First-principles data

1. GdNi4In intermetallic [F-43m], on the lattice of UNi4In: HSE06 hybrid DFT (remark: doubtful) calculated bandgap 0.00 eV
2. KGaGeO4 [I-4], -3% uniaxial strain along [110]: DFT (PBEsol) average electron effective mass 0.52 m_0
3. Ta6FeAlGa intermetallic [P-6], -0.5% uniaxial strain along [0001]: DFT (PBEsol) average volume per atom 16.4 Å³ per atom
4. ordered Hf0.5Ti0.5PdNiAl [Pmn2_1], -2% biaxial strain in the (001) plane: r2SCAN meta-GGA DOS within ~0.4 eV of EF 0.643 states/eV per atom, strain energy Es 3.964 meV per atom, average in-plane normal stress (+ tensile, − compressive) -1.877 GPa
5. barium bismuth niobium oxide Ba2BiNbO6 [C2/m]: SevenNet-0+D3(BJ) (machine-learned potential) average volume per atom 16.0 Å³ per atom
6. Hf6PtSn intermetallic [P-3]: r2SCAN meta-GGA length of lattice vector a 7.718 Å, lattice constant c 9.499 Å, calculated density 14.08 g/cm3, average nearest-neighbor distance ⟨dNN⟩ 2.792 Å, smallest first-neighbour distance of hafnium 2.711 Å, distance from Hf to its farthest first-shell neighbor 3.539 Å
7. MnCdNi2 intermetallic [I4/mmm]: DFT (PBEsol) DOS within ~0.4 eV of EF 0.444 states/eV per atom, maximum atom-resolved spin moment 3.506 μ_B, magnetocrystalline anisotropy energy (positive for an easy axis) -0.010 meV per atom, magnetocrystalline anisotropy energy density (positive for an easy axis) -0.120 MJ/m³, local orbital moment on the most magnetic species 0.013 μ_B, Hill shear modulus 61.72 GPa
8. Ti [Pm-3n]: r2SCAN meta-GGA average volume per atom 17.8 Å³ per atom; vs experiment: Ti (P63/mmc): volume = 17.66 Å³/atom (diffraction)
9. Ta9Cu intermetallic [Cmmm], at 3 GPa: r2SCAN meta-GGA length of lattice vector a 3.336 Å, cell length b 4.578 Å, lattice constant c 22.61 Å, calculated density 16.27 g/cm3, average nearest-neighbor distance ⟨dNN⟩ 2.771 Å, smallest first-neighbour distance of tantalum 2.639 Å
10. RuF2I2 [Cmmm]: MS-PBEl (remark: not the ground state; doubtful: it includes the strain energy of another functional's geometry) ΔEf -0.77 eV per atom
11. Hf2MoPt intermetallic [P4/mmm]: PET-OMAD-S (machine-learned potential) (remark: without LO-TO splitting) top zone-centre optical mode 191 cm-1
12. ordered Ba0.5Sr0.5GeSe2 [P2/m]: PET-MAD-S 1.6 (machine-learned potential) (remark: without LO-TO splitting) top zone-centre optical mode 171 cm-1
13. Rb2LiScH6 [Fm-3m]: HSE12 calculated bandgap 4.55 eV
14. thallium selenide Tl2Se [P-3m1]: DFT (PBEsol) bulk modulus K 22 GPa
15. Ca5Au4Cd intermetallic [P4/mmm]: SevenNet-0 (machine-learned potential) bulk modulus K 43 GPa
16. MgIn2SeSTe2 [Pc]: HSE06 hybrid DFT calculated density 4.619 g/cm3, average nearest-neighbor distance ⟨dNN⟩ 2.589 Å, length of lattice vector a 7.363 Å, cell length b 8.491 Å, lattice constant c 8.861 Å, lattice angle β of the conventional cell 126.4 deg
17. CaLaGaSn intermetallic [Amm2]: r2SCAN+SOC DOS within ~0.2 eV of EF 0.450 states/eV per atom, mean magnitude of the group velocity on the Fermi surface 3.264 10⁵ m/s
18. ordered Cs2.5K0.5P [P-6m2]: BEEF-vdW average volume per atom 47.7 Å³ per atom
19. face-centered cubic Ar, at 4.5 GPa: rVV10 average electron effective mass 0.46 m_0; vs experiment: Ar (solid, Fm-3m) at ambient pressure: electron mass = 0.5 m_e (from Wannier series of Xe impurity, impurity exciton spectra)
20. tungsten molybdenum tin selenide WMo2SnSe8 [P3m1]: DFT-LDA DOS within ~0.4 eV of EF 0.231 states/eV per atom
21. ordered Hf0.75Zr0.25O2 [R-3m], at 10 GPa: DFT (PBEsol) average volume per atom 10.3 Å³ per atom
22. ZrTi7N4 [Amm2], +0.8% uniaxial strain along [100]: r2SCAN meta-GGA distance from N to its farthest first-shell neighbor 2.212 Å, mean lateral strain ε_lat -0.175 %
23. Be2AsN3 [Cmc2_1]: r2SCAN meta-GGA average volume per atom 8.6 Å³ per atom
24. L12 VRh3, +0.8% biaxial strain in the (001) plane: r2SCAN meta-GGA calculated density 10.97 g/cm3, average nearest-neighbor distance ⟨dNN⟩ 2.673 Å, smallest first-neighbour distance of vanadium 2.673 Å, distance from V to its farthest first-shell neighbor 2.693 Å, perpendicular strain ε⊥ along the (001) normal -0.710 %